DFT results

Calculations on In3SeBr7 (space group P3m1) with r2SCAN+rVV10 yield an average volume per atom of 30 Å^3/atom.
Calculations on B1 Na3 O3 (space group P6<sub>3</sub>/m, hexagonal) with r²SCAN yield an average volume per atom of 12 Å^3/atom. In experiments on B1 Na3 O3 (P21/c), the volume is 12.18 Å³/atom (diffraction).
With r2SCAN+rVV10, we obtain for Ni3 O6 U1 (space group R-3, rhombohedral) an average volume per atom of 11 Å^3/atom.
With r²SCAN, we obtain for Ag2 As1 O6 Ru1 (space group C2/m, monoclinic) an average volume per atom of 13 Å^3/atom.
Calculations on Mn1 N5 V4 (space group R3m, rhombohedral) with r²SCAN yield an average volume per atom of 9 Å^3/atom.
With HSEsol, we obtain for Ag1 Ga1 P4 Si2 (space group Pm, monoclinic) an average volume per atom of 19 Å^3/atom.
Calculations on Cr1 F6 Li1 Pd1 (space group P-31c, trigonal) with GGA-PBE yield an average volume per atom of 12 Å^3/atom.
Calculations on KNa2CrF6 (space group Fm-3m) with r2SCAN+U yield an average volume per atom of 16 Å^3/atom.
With r²SCAN, we obtain for Ge2 Os2 Sr1 (space group I4/mmm, tetragonal) an average volume per atom of 19 Å^3/atom.
Calculations on Os2 Si2 Ta1 Zr1 (space group Pmn2<sub>1</sub>, orthorhombic) with GGA-PBE yield an average volume per atom of 16 Å^3/atom.
Calculations on F6 Li2 Zr1 (space group R-3, rhombohedral) with HSE06+D3 yield an average volume per atom of 12 Å^3/atom. In experiments on F6 Li2 Zr1 (P-31m), the volume is 11.12 Å³/atom (diffraction).
Calculations on Al1 Be3 Li1 O5 (space group R3m, rhombohedral) with r²SCAN yield an average volume per atom of 7 Å^3/atom.
With r²SCAN, we obtain for Na3 O5 P1 Zn1 (space group Pna2<sub>1</sub>, orthorhombic) an average volume per atom of 13 Å^3/atom.
Calculations on Fe1 O6 Rh3 (space group R3, rhombohedral) with r2SCAN+U yield an average volume per atom of 11 Å^3/atom.
Calculations on Lu2NpSc2Pt5 (space group Cmcm) with r²SCAN yield an average volume per atom of 20 Å^3/atom.
With r2SCAN+rVV10, we obtain for O6 Pb3 U1 (space group P2<sub>1</sub>/c, monoclinic) an average volume per atom of 16 Å^3/atom. In experiments on O6 Pb3 U1 (Pnma), the volume is 17.39 Å³/atom (diffraction).
With r2SCAN+U, we obtain for O1 V1 (space group R-3m, rhombohedral) an average volume per atom of 10 Å^3/atom. Measurements on O1 V1 (Fm-3m) find a volume of 8.74 Å³/atom (diffraction).
With r²SCAN, we obtain for Cs1 F6 Ir1 (space group I-4m2, tetragonal) an average volume per atom of 22 Å^3/atom.
With r2SCAN+rVV10, we obtain for Cs2 Cu1 F4 (space group P2<sub>1</sub>/c, monoclinic) an average volume per atom of 21 Å^3/atom.
With r²SCAN, we obtain for Al4 La1 Mo2 (space group I4/mmm, tetragonal) an average volume per atom of 18 Å^3/atom.
With GGA-PBE, we obtain for Cs4NaI3 (space group Pm-3m) an average volume per atom of 64 Å^3/atom.
With HSEsol, we obtain for Li1 Rb1 Se1 (space group P4/nmm, tetragonal) an average volume per atom of 26 Å^3/atom.
With r2SCAN+D4, we obtain for Si<sub>3</sub>H<sub>3</sub>OBr<sub>7</sub>·H<sub>2</sub>O (space group P1, triclinic) an average volume per atom of 25 Å^3/atom.
Calculations on O4 Pt1 Rh2 (space group R-3m, rhombohedral) with r²SCAN yield an average volume per atom of 12 Å^3/atom.